We ran r²SCAN+U on sodium nickel tin oxide (Na3Ni3SnO8) in C2/m (remark: the magnetic order is undecided) and found that its largest atomic magnetic moment is 1.03 μB, its saturation magnetization is 0.07 T and its E(lowest non-FM order) − E(FM) is -3 meV per magnetic atom.
When lead cobalt fluoride (PbCoF8) in R-3 is calculated with DFT (r2SCAN), the ΔEf is -1.85 eV per atom.
We ran DFT-PBE on Hf5B2O13 in C2 and found that its volumetric mass density is 6.78 g/cc, its formation energy ΔEcp relative to the most competing phases is 92 meV atom⁻¹ and its cohesive energy is 7.36 eV per atom.
When cerium oxide (Ce2O3) in P-3m1 is calculated with harmonic phonons (r²SCAN+U, with PBEsol+U's Born charges), the softest zone-centre optic mode frequency (r²SCAN+U, negative when imaginary) is 101 cm⁻¹, the ω_max(Γ) (r2SCAN+U, no LO-TO splitting) is 434 cm⁻¹, the min ωph(q) over cell-doubling q (r2SCAN+U, < 0 if imaginary) is 60 cm⁻¹, the lowest phonon frequency ω_min in r2SCAN+U (negative if imaginary, otherwise set to 0) is 0 cm⁻¹, the phonon ω_max (r2SCAN+U) is 539 cm⁻¹ and the average phonon frequency (r2SCAN+U) is 253 cm⁻¹. When it is measured, the highest zone-centre phonon is 409 cm⁻¹ (powder, Raman spectroscopy).
We ran BEEF-vdW on NaLiLu2O4 in R3m (compare: mixture) and found that its BEEF-vdW formation energy is -2.866 eV per atom, its BEEF-vdW ensemble standard deviation of the formation energy is 0.280 eV per atom, its ensemble error estimate for the energy with respect to the mixture of competing phases is 10 meV atom⁻¹ and its proportion of ensemble members predicting it to be more stable than the competing-phase mixture is 0.0 %.
When BaGd2PdO5 in P4/mbm is calculated with DFT-PBE, the volumetric mass density is 8.09 g/cc, the formation energy ΔEcp relative to the most competing phases is 0 meV atom⁻¹ and the cohesive energy is 5.81 eV per atom.
We ran DFT-PBEsol on intermetallic Ho5In3 in I4/mcm and found that its volumetric mass density is 8.91 g/cc and its DOS at the Fermi level is 0.82 per eV per atom.
We ran DFT (r2SCAN) on Rb2FeVO5 in P21 and found that its ΔEf is -2.23 eV per atom.
When titanium oxide (Ti3O4) in I-43d is calculated with DFT-PBE, the ΔEf is -2.42 eV per atom.
We ran DFT (r2SCAN) on Y2ZnPbBi in P63/mmc and found that its volumetric mass density is 8.07 g/cc, its formation energy ΔEcp relative to the most competing phases is -1 meV atom⁻¹, its cohesive energy is 3.74 eV per atom and its DOS at the Fermi level is 0.16 per eV per atom.
When Ba3MgPa2O9 in P-3m1 is calculated with DFT (r2SCAN), the ΔEf is -3.48 eV per atom.
When SrZnOTe in P6_3mc is calculated with hybrid DFT (HSE06), the theoretical minimum vertical gap between the valence and conduction bands is 2.81 eV, the volumetric mass density is 5.21 g/cc and the formation energy ΔEcp relative to the most competing phases is 9 meV atom⁻¹.
We ran hybrid DFT (HSE06) on Gd2S3-type Sc2O3 in Pnma and found that its magnetic moment per atom is 0.00 μB/atom.
We ran DFT (r2SCAN) on LiAl11P10Te2 in P1 and found that its volumetric mass density is 2.77 g/cc, its formation energy ΔEcp relative to the most competing phases is 66 meV atom⁻¹ and its cohesive energy is 4.01 eV per atom.
We ran DFT (r2SCAN) on intermetallic VRu2Be in Fm-3m and found that its ΔEf is -0.41 eV per atom.
We ran DFT (r2SCAN) on lithium iron nitride (Li11Fe4N8) in C2 (remark: the magnetic order is undecided) and found that its largest atomic magnetic moment is 2.92 μB, its saturation magnetization is 0.00 T and its abs((N_↑ − N_↓)/(N_↑ + N_↓)) at EF is 0.0 %.
When potassium oxide (K2O) in P-62m is calculated with DFT (r2SCAN), the ΔEf is -1.12 eV per atom. In experiments on K2O (Fm-3m), the formation enthalpy is -361.5 kJ/mol (298 K).
When NaCo2S2 in I4/mmm is calculated with DFT (r2SCAN), the magnetic moment per atom is 0.00 μB/atom.
When TmMg3 in P63/mmc is calculated with DFT-PBE, the volume per atom is 24.6 Å³/atom.
We ran DFT-PBE on Na2GeO3 in Cmc2_1 and found that its magnetic moment per atom is 0.00 μB/atom.
We ran r²SCAN+rVV10 on ytterbium lutetium telluride (YbLu2Te4) in P2/m and found that its magnetic moment per atom is 0.00 μB/atom.
We ran DFT (r2SCAN) on ScOF in P2_13 and found that its magnetic moment per atom is 0.00 μB/atom.
We ran PBEsol+U+V on MnP2O5F2 in C2 and found that its d-projected weight at the valence-band maximum (VBM) within PBEsol+U+V is 9 %, its average linear-response Hubbard U is 7.90 eV and its average intersite interaction V with the ligands from linear-response theory is 1.97 eV.
When potassium lithium scandium antimonide (K2LiScSb2) in Ibam is calculated with DFT-PBE, the volumetric mass density is 3.14 g/cc and the cohesive energy is 2.85 eV per atom.